Computed values

In4Al2P3As3 (space group P3m1) | r²SCAN | conduction-band effective mass 0.09 m_0
Al4CO4 (aluminium tetraoxycarbide) (space group Cmc21), +4.5% shear, axes [010] and [100] | HSE06 | average nearest-neighbor distance ⟨dNN⟩ 1.798 Å | shortest Al–neighbor distance in the first coordination shell 1.749 Å | longest Al–neighbour distance in the first coordination sphere 1.955 Å
CoB (cobalt monoboride) (space group I41/amd), (001)-plane biaxial strain: +1% | LDA | density of states within about 0.2 eV of the Fermi energy 0.735 states/eV per atom
L10 iron palladium, UUD spin structure | PBEsol+SOC | density of states within about 0.4 eV of the Fermi energy 1.345 states/eV per atom | maximum spin magnetic moment on a single atom 2.811 μB | maximum absolute site-resolved orbital moment m_orb 0.088 μB | energy relative to the FM-initialized state 187.2 meV per Fe atom; vs experiment: FePd (P4/mmm): ordered moment = 3.01 μB (for Fe, extrapolated from room temperature to 0 K, by neutron diffraction)
Ga5Al2P4Sb3 (space group R3m), -2.4% biaxial strain in the (10-10) plane | r²SCAN | E(ε) − E(0) 12.96 meV atom⁻¹ | mean in-plane normal stress in the tension-positive convention -3.713 GPa
V10FeCo (space group I4/mmm) | r²SCAN (remark: doubtful) | volumetric mass density 6.723 g/cm^3 | average nearest-neighbor distance ⟨dNN⟩ 2.548 Å | a-axis length 4.168 Å | c-axis length 17.75 Å | mean first-shell distance at the V site 2.706 Å
ZrHfSe2Te2 (space group P2/m), +1.5% uniaxial strain along [100] | LDA | E(ε) − E(0) 0.835 meV atom⁻¹ | uniaxial stress σ (positive in tension) 0.614 GPa
Ga2CuTe4 (space group Fmm2) | TM | density of states within about 0.4 eV of the Fermi energy 0.455 states/eV per atom
RuTiSr8O12 (space group R-3) | r²SCAN | net spin moment 0.09 μB per atom
Ti3V3MoNi (space group R-3) | PBEsol | elastic stiffness constant C33 196.2 GPa | elastic stiffness constant C44 44.66 GPa | Poisson's ratio (Voigt–Reuss–Hill average) 0.408 | longitudinal sound speed in the polycrystalline material 5.715 km/s | polycrystalline transverse sound velocity 2.257 km/s | Debye temperature ΘD from the average sound velocity 315.2 K
Fe3Si (space group Fm-3m) | PBEsol | elastic stiffness constant C12 186.8 GPa | elastic stiffness constant C44 161.2 GPa | maximum spin magnetic moment on a single atom 2.451 μB | Poisson's ratio (Voigt–Reuss–Hill average) 0.292; vs experiment: C12 = 156 GPa (single crystal, 293 K, ultrasonic), C44 = 135.55 GPa (DO3), ordered moment = 2.2 μB (for Fe)
C3H6N6O5 (space group P21/c), P = 3 GPa | r2SCAN+D3(BJ) (remark: doubtful) | conduction-band effective mass 6.82 m_0
Al3Ni4La2Si (space group P-4m2) | PBEsol | calculated bandgap energy 0.00 eV
C2H12Ga2N2 (space group P21/c), at 2 GPa | HSE06+D3 | volume 8.4 Å3/atom
NiNb (space group Pmma), uniaxial strain ε = +2.4% along [001] | PET-OMat-S (machine-learned potential) | volume 14.5 Å3/atom
CrCdTlCl6 (space group P312) | rMS-RPBEl (remark: doubtful: it includes the strain energy of another functional's geometry) | E_f -1.03 eV/atom
Ni2Pd3PtSi3 (space group Amm2) | vdW-DF2 (remark: doubtful: it includes the strain energy of another functional's geometry) | E_f -0.31 eV/atom
Co6TiTa (space group Pmm2), (001)-plane biaxial strain: +2% | r²SCAN (remark: doubtful) | volume 12.3 Å3/atom
BaLa2Co (space group R-3m) | PBEsol | E_f -0.03 eV/atom
Co2B3 (space group P63/mmc) | HISS | volume 7.6 Å3/atom
PbCoRhTi (space group F-43m) | HSE06 (remark: not the ground state) | bulk elastic modulus 163 GPa
HfGeTe4 (space group Cmc21), P = 1.5 GPa | rev-vdW-DF2 | volume 28.0 Å3/atom; vs experiment: HfGeTe4 (Cmc21) at ambient pressure: volume = 29.03 Å³/atom (290 K, diffraction)
RuTi2 (space group P-3m1) | vdW-DF (remark: doubtful: it includes the strain energy of another functional's geometry) | E_f -0.47 eV/atom
Zn4HfSc3 (space group P4/mmm) | HSE06 | lowest ω_opt(Γ) (< 0 if imaginary) 75.02 cm^-1
GaCo2Fe (space group Fm-3m) | HSE06 | calculated bandgap energy 0.00 eV; vs experiment: band gap = 0 eV (metallic, no gap)
ZnMnSc6N2 (space group R32) | HSE06 (remark: doubtful: it includes the strain energy of another functional's geometry) | E_f -0.97 eV/atom
ZrLa2N2Se2 (space group I4/mmm) | PBEsol (remark: doubtful) | conduction-band effective mass 0.24 m_0
Cd3S2Te (space group Cm), Imm2-type ordering | MACE-MPA-0+D3(BJ) (machine-learned potential) | volume 28.1 Å3/atom
bridgmanite (MgSiO3) (space group Pnma) | rigid-ion Morse (force field) | bulk elastic modulus 241 GPa; vs experiment: bulk modulus = 260 GPa (perovskite, isothermal, pressure derivative assumed 4.0, static compression)
C30H18 (space group C2/c), P = 6 GPa | non-SCC DFTB+LJ (tight binding) | calculated direct gap Eg,dir 1.548 eV
WNb5Al2 (space group P-4m2), on the lattice of WMo5Al2 | HSEsol | calculated bandgap energy 0.00 eV
Cu6AgNi (space group P2/m), P = 2.5 GPa | EAM (force field) | volume 12.3 Å3/atom